{"formula": "ordered PbGe₀.₇₅Sn₀.₂₅", "sg": "R3m, #160", "xc": "PET-MAD-S 1.6 (machine-learned potential)", "bulk modulus K [GPa]": 42}
{"formula": "ordered Ga₀.₆Al₀.₄As₀.₈Sb₀.₂", "sg": "R3m, #160", "case": "-1.6% biaxial strain in the (0001) plane", "xc": "GFN1-xTB (tight binding)", "V/N [Å3/atom]": 23}
{"formula": "Ge2InSbTe5", "sg": "Cm", "xc": "PBEsol", "V/N [Å3/atom]": 29}
{"formula": "WVS2Se2", "sg": "P3m1", "xc": "LDA", "total magnetic moment per atom [μ_B/atom]": 0.0}
{"formula": "ordered In₀.₄Ga₀.₂Al₀.₄As", "sg": "R3m, #160", "case": "-2% biaxial strain in the (11-20) plane", "xc": "PBE+D3(BJ)", "elastic strain energy [meV/atom]": 8.156, "avg. in-plane stress (+ = tension) [GPa]": -2.631}
{"formula": "Zr₂NSe", "sg": "P4/mmm, #123", "xc": "MS2", "near-Fermi-level density of states (DOS, window half-width ≈ 0.2 eV) [states/eV per atom]": 0.589, "mean magnitude of the group velocity on the Fermi surface [10⁵ m/s]": 7.190}
{"formula": "LaIr₃", "sg": "R3̄m, #166", "case": "+1.6% biaxial strain in the (0001) plane, other dimensions held", "xc": "PBEsol", "mean nearest-neighbour distance [Å]": 2.750, "minimum first-shell distance around Ir [Å]": 2.603, "longest Ir bond length in the first coordination shell [Å]": 2.766}
{"formula": "ordered Ga₀.₄Al₀.₆P", "sg": "I4̄m2, #119", "case": "at 1.5 GPa", "xc": "HSE06", "calculated lowest direct band-gap energy E_dir [eV]": 2.314}
{"formula": "RuPdNi2Ge4", "sg": "Pm", "xc": "MACE-MPA-0 (machine-learned potential)", "formation energy per atom [eV atom⁻¹]": -0.3}
{"formula": "TaCrMoC3", "sg": "P3m1", "case": "+2% biaxial strain in the (0001) plane", "xc": "PBEsol", "total magnetic moment per atom [μ_B/atom]": 0.3}
{"formula": "ordered Mg₀.₅Zn₀.₅O", "sg": "R3m, #160", "xc": "PET-OMat-S (machine-learned potential)", "V/N [Å3/atom]": 12}
{"formula": "TiTa₇", "sg": "P2/m, #10", "xc": "LAK", "near-Fermi-level density of states (DOS, window half-width ≈ 0.2 eV) [states/eV per atom]": 1.341}
{"formula": "LiAuSe₂", "sg": "C2/c, #15", "xc": "PBEsol", "density of states at the Fermi level [states/eV per atom]": 0.164}
{"formula": "HfMoC", "sg": "Pnma, #62", "xc": "PBEsol", "V/N [Å3/atom]": 14}
{"formula": "Ti₂CoNiSi₂", "sg": "Amm2, #38", "case": "+3% biaxial strain in the (010) plane", "xc": "MACE-MPA-0 (machine-learned potential)", "elastic strain energy [meV/atom]": 18.41, "avg. in-plane stress (+ = tension) [GPa]": 7.261}
{"formula": "ordered CoAuIn₁.₅Al₁.₅", "sg": "Pm, #6", "xc": "r2SCAN", "remark": "doubtful", "near-Fermi-level density of states (DOS, window half-width ≈ 0.2 eV) [states/eV per atom]": 0.324}
{"formula": "Cd₅ZnP₂BiAs", "sg": "Amm2, #38", "xc": "PBEsol", "formation energy per atom [eV atom⁻¹]": 0.1}
{"formula": "ordered Ge₀.₂₅Si₀.₇₅", "sg": "P3m1, #156", "case": "at 2 GPa", "xc": "PBEsol", "softest optical mode frequency at q = 0 (negative if unstable) [cm⁻¹]": 74.97}
{"formula": "InGa3Se4", "sg": "P3m1", "case": "+1.5% uniaxial strain along [11-20]", "xc": "PBE+D3(BJ)", "V/N [Å3/atom]": 26}
{"formula": "ordered In₀.₅Ga₀.₅Se", "case": "atomically thin sheet, +2% uniaxial strain along a shortest lattice vector", "xc": "PET-OMat-S+D3(BJ) (machine-learned potential)", "elastic strain energy [meV/atom]": 2.107, "uniaxial stress (tension positive) [N/m]": 1.012}
{"formula": "Ga3InSb4", "sg": "P-43m", "xc": "PET-OMAD-S (machine-learned potential)", "V/N [Å3/atom]": 30}
{"formula": "MnPd", "sg": "Pm3̄m, #221", "xc": "LDA", "remark": "not the ground state", "V/N [Å3/atom]": 14, "observed": "volume = 15.63 Å³/atom (diffraction)"}
{"formula": "AgIn₂", "sg": "R3m, #160", "xc": "vdW-DF-cx", "remark": "doubtful: it includes the strain energy of another functional's geometry", "formation energy per atom [eV atom⁻¹]": 0.1}
{"formula": "CsLaAsCl", "sg": "R3m, #160", "xc": "PET-OMAD-S (machine-learned potential)", "V/N [Å3/atom]": 34}
{"formula": "Ge3SiO8", "sg": "P2/m", "case": "+1% biaxial strain in the (100) plane", "xc": "r2SCAN", "V/N [Å3/atom]": 9}
{"formula": "lanthanum lutetium oxide (LaLuO₃)", "sg": "P3m1, #156", "case": "at 4 GPa", "xc": "PBE0@PBE", "calculated lowest direct band-gap energy E_dir [eV]": 7.088, "observed": "LaLuO3 (perovskite, Pnma) at ambient pressure: optical gap = 5.6 eV"}
{"formula": "TaSi3C4", "sg": "P3m1", "xc": "PET-MAD-S 1.6 (machine-learned potential)", "softest optical mode frequency at q = 0 (negative if unstable) [cm⁻¹]": 107.2}
{"formula": "PtPdSi", "sg": "F4̄3m, #216", "case": "-1.5% biaxial strain in the (001) plane", "xc": "PBE", "calculated energy gap [eV]": 0.0}
{"formula": "HfTeSe", "sg": "P3m1, #156", "xc": "r2SCAN", "calculated energy gap [eV]": 0.0}
{"formula": "Y166 (YMn₆Sn₆)", "sg": "P6/mmm, #191", "case": "+2.4% uniaxial strain along [0001]", "xc": "WC", "total magnetic moment per atom [μ_B/atom]": 1.0}
{"formula": "ordered In₀.₂₅Al₀.₇₅Sb", "sg": "Amm2, #38", "xc": "PET-OMat-S+D3(BJ) (machine-learned potential)", "V/N [Å3/atom]": 31}
{"formula": "Cd3SSeTe", "sg": "Cc", "xc": "PBE", "directionally averaged hole effective mass (harmonic mean) [m_0]": 0.180}